Simulation summary

compound; symmetry; system; method; remark; result; measured
Mg2Al2S3Te2; #164; (0001) biaxial strain, ε = -1.6%; HSE06+D3; without LO-TO splitting; highest zone-center phonon frequency 583 cm-1; -
SnGe7Si4; #1; +1.6% biaxial strain in (001), no Poisson relaxation; WC; doubtful: the gap is so narrow that the bands may be crossed or inverted; calculated smallest direct gap 0.040 eV; -
lithium thiogallate; #122; -; rev-vdW-DF2; -; mean electron effective mass 0.33 m_e; -
Al4As3Bi; #215; -; GW (G₀W₀@r2SCAN); -; calculated band gap 1.13 eV; -
Sc3Zn2Ga intermetallic; #164; (0001) biaxial strain, ε = +1.6%; PET-OMat-S (machine-learned potential); -; volume 19.4 Å³/atom; -
iodyl fluoride; #9; (010) biaxial strain, ε = +3%; PBEsol+D3(BJ); "doubtful: it relaxed to a cell whose proportions differ from the given one's by over 8%; without LO-TO splitting"; highest zone-center phonon frequency 781 cm-1; -
Ca2LiO2Br; #166; -; r2SCAN+D4; -; hole mass (harmonic mean over directions) 1.053 m_e; -
Heusler Co2FeSn; #225; -; SevenNet-0 (machine-learned potential); -; "shear modulus (Hill average) 22.72 GPa; Young's modulus (Hill average) 65.58 GPa; elastic constant C11 200.8 GPa; elastic constant C12 187.7 GPa; elastic constant C44 48.71 GPa; Poisson's ratio (Hill average) 0.443"; -
Ca2S3O3; #5; -; r2SCAN meta-GGA; doubtful; "mean electronic relative permittivity 5.609; long-wavelength refractive index (mean over directions) 2.368"; -
Sr4PoS3; #221; -; PET-MAD-S 1.6 (machine-learned potential); -; formation energy -2.21 eV/atom; -
Be2CdSSe2; Cmc21; -; GW (G₀W₀@r2SCAN); -; calculated band gap 4.01 eV; -
Cu2GaS3; Cm; -; r2SCAN meta-GGA; -; "lattice constant a 6.465 Å; lattice constant b 11.18 Å; lattice constant c 3.667 Å; density 4.458 g/cm³; mean distance to the nearest neighbour 2.266 Å; mean distance from Ga to its 4 nearest neighbours 2.293 Å"; -
Cd4ZnSe2Te3; Imm2; -; DFT-LDA; -; calculated band gap 0.47 eV; -
InGaAlVAs4; #6; ε_[100] = +0.8%, uniaxial; DFT (PBEsol); -; lowest optical phonon at the zone centre (negative if imaginary) 38.94 cm⁻¹; -
monoclinic InSe; C2/m; +2.25% shear strain between [010] and [100]; r2SCAN+D3(BJ); -; "mean distance to the nearest neighbour 2.678 Å; shortest distance from Se to its first shell of neighbours 2.678 Å; longest distance from Se to its first shell of neighbours 2.687 Å"; -
Sr4N2HCl; #166; -; optPBE-vdW; doubtful; hole mass (harmonic mean over directions) 2.997 m_e; -
PtAgCu2 intermetallic; #65; -; HISS; without LO-TO splitting; highest zone-center phonon frequency 226 cm-1; -
BaCu2GeSe4; #23; (001) biaxial strain, ε = -0.75%; DFT (PBEsol); -; lowest optical phonon at the zone centre (negative if imaginary) -36.83 cm⁻¹; -
NiCu3; C2/m; -; r2SCAN meta-GGA; -; "density of states within about 0.4 eV of the Fermi level 0.531 states/eV per atom; largest spin moment on one atom 0.429 μB"; -
calcium palladium nitride (CaPdN); #123; -; RPA@r2SCAN; -; formation energy -0.51 eV/atom; -
2H-molybdenum ditelluride; #194; ε_[11-20] = +2%, uniaxial; RS-DDH; -; calculated smallest direct gap 1.208 eV; unstrained MoTe2 (P63/mmc): smallest direct gap 1.06 eV (spectroscopic ellipsometry)
CsLaS2; P63/mmc; on the lattice of CsTbS2; SevenNet-l3i5 (machine-learned potential); without LO-TO splitting; highest zone-center phonon frequency 272 cm-1; -
TaAgCu2 intermetallic; #225; -; PBEsol+SOC; -; "density of states within about 0.2 eV of the Fermi level 0.394 states/eV per atom; mean Fermi velocity 4.099 10⁵ m/s"; -
Ca2AlGaSb2O10; #5; -; r2SCAN meta-GGA; -; "lowest optical phonon at the zone centre (negative if imaginary) 59.60 cm⁻¹; mean electronic relative permittivity 3.361; long-wavelength refractive index (mean over directions) 1.833"; -
Zr2CO; #99; -; SevenNet-l3i5 (machine-learned potential); -; "elastic constant C44 65.04 GPa; Poisson's ratio (Hill average) 0.325; longitudinal speed of sound in a polycrystal 7.021 km/s; transverse speed of sound in a polycrystal 3.575 km/s; elastic Debye temperature 507.4 K"; -
BaPdLiGa intermetallic; #160; using the BaPdCuGa cell parameters; DFT (PBEsol); -; lowest optical phonon at the zone centre (negative if imaginary) 47.44 cm⁻¹; -
Ba2TeSe2S; #1; -; mBEEF; doubtful: the k-mesh, or the interpolation on it, may be too coarse; energy of mixing from Ba2Se3S and Ba2Te3S in the P1 structure 1.351 meV/atom; -
titanium rhodium germanide (TiRhGe); #194; -; DFT (PBEsol); -; "resistivity times mean free path, ρλ (in the basal plane) 16.24 10⁻¹⁶ Ω m²; resistivity times mean free path, ρλ (along c) 4.277 10⁻¹⁶ Ω m²; Poisson's ratio (Hill average) 0.353; longitudinal speed of sound in a polycrystal 5.649 km/s; transverse speed of sound in a polycrystal 2.694 km/s; elastic Debye temperature 371.2 K"; -
InSbSe; #6; -; r2SCAN+D3(BJ); -; "lattice constant a 6.806 Å; lattice constant b 4.074 Å; lattice constant c 7.579 Å; density 5.214 g/cm³; mean distance to the nearest neighbour 2.700 Å; mean distance from In to its 4 nearest neighbours 2.690 Å"; -
hafnium tin oxide (HfSnO4); #65; -; r2SCAN meta-GGA; -; formation energy -2.89 eV/atom; -
alpha-TiPt; -; (001) biaxial strain, ε = -2%; DFT (PBEsol); -; lowest optical phonon at the zone centre (negative if imaginary) 69.28 cm⁻¹; -
scheelite-type HfSiO4; I41/a; +1.2% biaxial strain in the (110) plane; r2SCAN meta-GGA; -; "energy relative to the unstrained cell 3.939 meV/atom; mean in-plane stress, positive in tension 5.334 GPa"; -